Calculated properties

Q: What does PW91 give for fcc Li (+3% biaxial strain in (111), no Poisson relaxation)?
A: The density of states within about 0.2 eV of the Fermi energy is 0.502 states/eV per atom, the avg. Fermi velocity vF is 8.032 10⁵ m/s, the E_strained − E_unstrained is 3.989 meV/atom and the average of the two in-plane principal stresses (tension taken as positive) is 0.954 GPa.

Task: estimate the r²SCAN result for trigonal YGaAlN3 in P3m1 (remark: without LO-TO splitting).
Answer: ω_max(Γ) 682 cm⁻¹

Task: estimate the PET-OMat-S (machine-learned potential) result for hexagonal-diamond Ge (-3% biaxial strain parallel to (0001)) (remark: without LO-TO splitting).
Answer: ω_max(Γ) 296 cm⁻¹
As measured, unstrained Ge (4-layer polytype, P63/mmc) has a highest zone-centre phonon of 299 cm⁻¹ (powder, Raman).

Task: estimate the GGA-PBEsol result for rhombohedral ordered InP0.5Sb0.5 in R3m.
Answer: density of states within about 0.2 eV of the Fermi energy 0.063 states/eV per atom

Task: estimate the r²SCAN result for rhombohedral TaNbMo3 in R3m (uniaxially strained by +1.2% along [1-100]).
Answer: density of states within about 0.2 eV of the Fermi energy 0.478 states/eV per atom, E_strained − E_unstrained 1.612 meV/atom and σ (uniaxial, tension positive) 2.754 GPa

Q: What does PET-OMAD-S (machine-learned potential) give for orthorhombic Cu4GeSiSb4 in Amm2 (remark: doubtful: it relaxed to a cell whose proportions differ from the given one's by over 8%)?
A: The E_form is 0.27 eV/atom.

Task: estimate the GGA-PBEsol result for a two-dimensional crystal of YSnSbS4 (lattice parameters set to ScSnSbS4 values) (remark: doubtful: differences from other cells or methods may come from unequal k-meshes, smearings or other settings).
Answer: CBM effective mass 0.66 mₑ

Q: What does GGA-PBEsol give for monoclinic ordered In0.75Ga0.25N in Cm (+2.4% biaxial strain parallel to (100))?
A: The atomic volume is 14.8 Å3/atom.

Task: estimate the GGA-PBEsol result for trigonal LaYO3 in P3m1 (-3.6% biaxial strain in (0001), no Poisson relaxation).
Answer: E_strained − E_unstrained 48.81 meV/atom and average of the two in-plane principal stresses (tension taken as positive) -15.84 GPa

Q: What does GGA-PBEsol give for CaF2-type NiSi2?
A: The lowest zone-centre optic mode frequency (negative when imaginary) is 309.9 cm⁻¹.

Task: estimate the GGA-PBE result for 2H-SiC in P6_3mc (wurtzite starting geometry).
Answer: cell length a 3.092 Å, cell parameter along the c axis 5.074 Å, mass per unit volume 3.170 g cm⁻³, mean nearest-neighbor separation 1.893 Å and shortest Si–X distance (X any atom) 1.893 Å
When it is measured, a = 3.08, c = 5.05 Å (2H (wurtzite)) and the density is 3.2 g/cm³ (2H wurtzite, single crystal, X-ray density, X-ray diffraction).

Task: estimate the GGA-PBEsol result for trigonal WSiC2 in P3m1.
Answer: lowest zone-centre optic mode frequency (negative when imaginary) 146.7 cm⁻¹

Task: estimate the GGA-PBE result for cubic Ta2MoHg in Fm-3m (remark: doubtful).
Answer: DOS(EF) 0.235 states/eV per atom and avg. Fermi velocity vF 2.340 10⁵ m/s

Task: estimate the GGA-PBEsol result for face-centered cubic Ir (4 GPa).
Answer: density of states within about 0.2 eV of the Fermi energy 0.899 states/eV per atom and avg. Fermi velocity vF 8.050 10⁵ m/s

Q: What does PBE+U give for monoclinic K6TiMnO7 in Pc?
A: The magnetic moment is 0.20 μ_B/atom.

Q: What does LAK give for orthorhombic InAlAsN in Pmm2?
A: The avg. Fermi velocity vF is 7.909 10⁵ m/s.

Q: What does GGA-PBE give for trigonal AgIn in P3m1 (remark: doubtful)?
A: The density of states within about 0.2 eV of the Fermi energy is 0.341 states/eV per atom and the avg. Fermi velocity vF is 10.15 10⁵ m/s.

Q: What does r2SCAN+rVV10 give for Sb2Sr2CdFe2O8 in I4/mmm?
A: The maximum spin magnetic moment on a single atom is 2.966 μ_B.

Q: What does AM05+U give for VNbO4 in Cmmm (at 10 GPa)?
A: The magnetic moment is 0.33 μ_B/atom.

Task: estimate the PET-MAD-S 1.6 (machine-learned potential) result for cubic KTaO3.
Answer: lowest zone-centre optic mode frequency (negative when imaginary) -80.61 cm⁻¹

Task: estimate the PET-MAD-S 1.6 (machine-learned potential) result for spinel Co3S4 (+1.5% biaxial strain parallel to (110)).
Answer: E_strained − E_unstrained 4.034 meV/atom and average of the two in-plane principal stresses (tension taken as positive) 2.929 GPa

Task: estimate the PET-OMAD-S+D3(BJ) (machine-learned potential) result for rhombohedral ordered In1.5Ga0.5S3 in R3 (uniaxially strained by -0.75% along [11-20]).
Answer: E_strained − E_unstrained 0.309 meV/atom and σ (uniaxial, tension positive) -0.658 GPa

Task: estimate the GGA-PBE result for tetragonal PbZrO2Se in P4/mmm (20 GPa) (remark: doubtful: the cells may differ in a second way, such as a distortion that only some of them made, so their differences needn't come from the stated change).
Answer: calculated electronic band gap 0.83 eV

Q: What does GGA-PBE give for Ti2GaAl in Cmmm (+0.75% uniaxial strain along [010])?
A: The density of states within about 0.2 eV of the Fermi energy is 0.858 states/eV per atom, the avg. Fermi velocity vF is 3.220 10⁵ m/s, the E_strained − E_unstrained is 0.225 meV/atom and the σ (uniaxial, tension positive) is 0.902 GPa.

Task: estimate the PBE+U result for orthorhombic Li2Ni2SbO6 in C222_1.
Answer: magnetic moment 0.27 μ_B/atom

Task: estimate the MACE-MPA-0 (machine-learned potential) result for tetragonal CdPbS2 in P-4m2 (lattice parameters set to CdHgS2 values).
Answer: lowest zone-centre optic mode frequency (negative when imaginary) -37.61 cm⁻¹

Task: estimate the r²SCAN result for orthorhombic Mg2CdZn3O6 in Pmmm (+0.8% biaxial strain parallel to (001)).
Answer: E_strained − E_unstrained 1.321 meV/atom and average of the two in-plane principal stresses (tension taken as positive) 2.640 GPa

Q: What does revPBE give for rhombohedral ordered In0.8Ga0.2As in R3m?
A: The atomic volume is 29.7 Å3/atom.

Q: What does PET-OMat-S+D3(BJ) (machine-learned potential) give for YF3 in P-3m1?
A: The atomic volume is 14.7 Å3/atom.
Experimentally, YF3 (Pnma) has a volume of 11.95 Å³/atom (diffraction).

Task: estimate the PET-OMat-S (machine-learned potential) result for cubic Ni2AgCu in Fm-3m.
Answer: lowest zone-centre optic mode frequency (negative when imaginary) 162.7 cm⁻¹

Task: estimate the SevenNet-0 (machine-learned potential) result for In2GaAlO6 in Cm.
Answer: E_form -1.91 eV/atom

Task: estimate the PBE+D3(BJ) result for tetragonal MgSnO2 in P4mm.
Answer: atomic volume 17.1 Å3/atom